crystal  symmetry  theory  formation enthalpy [eV atom⁻¹]  expt.
AgBi2S3Cl  P2_1/m, no. 11  r²SCAN+rVV10  -0.56  -
Ac3BeAlS7  P6_3, no. 173  r²SCAN  -2.02  -
Ti2CCl2  P-3m1  r²SCAN  -1.60  -
BeBrCl  C2/m, no. 12  PBE+D3  -1.23  -
ScRu2NbTe2  P-4m2  r²SCAN  -0.67  -
Cs4SnSiP4  C2, no. 5  r²SCAN+rVV10  -0.42  -
YGa  Cmcm, no. 63  r²SCAN  -0.76  formation enthalpy = -140 kJ/mol (powder, high-temperature direct synthesis calorimetry)
LiNbMoO6  Pc, no. 7  r²SCAN  -2.45  -
Ni2MnO4  Cmmm  HSE  -1.58  -
Cs2HgTiCl6  Fm-3m, no. 225  r²SCAN+rVV10  -1.89  -
CaNiCu2Zn2  Amm2  r²SCAN  -0.22  -
ZrCl4  P2/c, no. 13  HSE06+D3  -2.03  formation enthalpy = -981.8 kJ/mol
NaLi2CdTl2  P4/mmm, no. 123  r²SCAN  -0.21  -
HoSbTe  P4/nmm  r²SCAN+rVV10  -1.27  -
TlPbSnTe3  P3m1  r²SCAN+rVV10  -0.34  -
ZrVSb  I4/mmm  r²SCAN  -0.54  -
ScCl3  P6_3/mcm, no. 193  r²SCAN  -2.37  ScCl3 (R-3): formation enthalpy = -220.8 kcal/mol (298 K)
K(NO2)(SO4)  P3  r²SCAN  -1.02  -
LuBi2ReO8  C2, no. 5  r²SCAN  -1.92  -
BaMg2Si2  I4/mmm, no. 139  r²SCAN  -0.40  -
Cs4Sn2Bi3As  Cm, no. 8  r²SCAN  -0.47  -
HfZrSeS5  Pm, no. 6  r²SCAN  -1.36  -
K3Sc2V3O12  P2_13, no. 198  r²SCAN  -2.84  -
cubic antiperovskite Mn3AgN  -  r²SCAN  -0.32  -
In3Sn4P3S4  P1, no. 1  r²SCAN  -0.39  -
Mn2F5  P-1, no. 2  r²SCAN+U  -2.86  -
Cs2NaTaO4  P2_1/m, no. 11  r²SCAN  -2.46  -
CdZnBe2Te4  I-4, no. 82  vdW-DF3-opt2  -0.36  -
MgI2·2H2O  C2/m, no. 12  rev-vdW-DF2  -1.09  -
ordered In0.5Al0.5As  R3m, no. 160  r²SCAN+rVV10  -0.46  -
Ta2CN2  P-4m2, no. 115  r²SCAN  -0.61  -
Al2BP3O12  P1, no. 1  r²SCAN  -2.71  -